DFT results

scandium niobate [#115], at 3 GPa | DFT (PBEsol) | lowest optical-branch frequency at the BZ center (negative for an imaginary mode) -134.7 cm^-1 | one-third of the trace of the high-frequency dielectric tensor 6.875
Sb2TaOsO8 [#82] | DFT (PBE) | volume per atom 13.1 Å³ per atom
FePO4 [P6422] | revTPSS (remark: not the ground state; doubtful: it includes the strain energy of another functional's geometry) | E − E(P3121) 6.99 meV atom⁻¹
HfTaSi2 [#71] | DFT (r2SCAN) (remark: doubtful: it includes the strain energy of another functional's geometry) | ΔEf -0.34 eV per atom
w-boron nitride [#186], +1.5% biaxial strain in the (0001) plane, other dimensions held | DFT (PBE) | me* 0.43 mₑ
cubic perovskite lanthanum scandate [#221] | DFT (PBEsol) | computed Eg^dir 2.776 eV [experiment: LaScO3 (Pnma): band gap 6.0 eV (onset of optical conductivity)]
La3Ti2N3O4 [#119], -4.5% biaxial strain in the (001) plane | DFT (PBEsol) | directionally averaged hole effective mass (harmonic mean) 0.757 mₑ | ΔE vs. the undeformed cell 57.01 meV atom⁻¹ | direction-averaged in-plane stress σip (positive for tension) -15.85 GPa
TiHfCN [P4/mmm], -1.6% biaxial strain in the (100) plane | SevenNet-l3i5 (machine-learned potential) | ΔE vs. the undeformed cell 10.59 meV atom⁻¹ | direction-averaged in-plane stress σip (positive for tension) -9.695 GPa